Calculated properties

PET-OMATPES (a learned potential that was trained on r²SCAN), at its own relaxed structure and not DFT's predicts that SnTiRh2 [I4/mmm] has a formation energy of -0.78 eV/atom. BLYP gives MnB4 [P21/c] a spin moment of Mn of 0.00 μB. LAK predicts that orthorhombic BaH2 has a volume of 19.1 Å³/atom. As measured, it has a volume of 18.54 Å³/atom (diffraction). AM05 gives FeB-type LaSi a net magnetic moment of 0.00 μB/atom. PBE+D3 predicts that vaesite (NiS2) (remark: D3 may have made this false) has a lattice constant a of 5.559 Å. When NiS2 (Pa-3) is measured, a = 5.687 Å. HSEsol gives LiAlO2 [P41212] a volume of 10.2 Å³/atom. In experiments on it, the volume is 10.52 Å³/atom (diffraction). HSE06+D3 predicts that VLaI5O16 [P21/c] has a computed band gap of 3.59 eV. PBEsol predicts that scheelite-type MoSrO4 [I41/a] has a volume of 14.4 Å³/atom. In the lab, MoSrO4 (I41/a) shows a volume of 14.59 Å³/atom (diffraction). SCAN gives NaCl-type KI a bulk modulus of 13 GPa. In the lab, it shows a bulk modulus of 11.7 GPa. r²SCANh predicts that FeNaO2 [Pna21] has a computed band gap of 4.11 eV. r²SCAN0 gives SnGeS3 [P21/c] a computed band gap of 3.41 eV. In experiments on it, the band gap is 2.23 eV. rVV10 predicts that Pb2Nb2O15Se4 [C2/c] has a volume of 16.0 Å³/atom. Experiment gives it a volume of 15.45 Å³/atom (293 K, diffraction).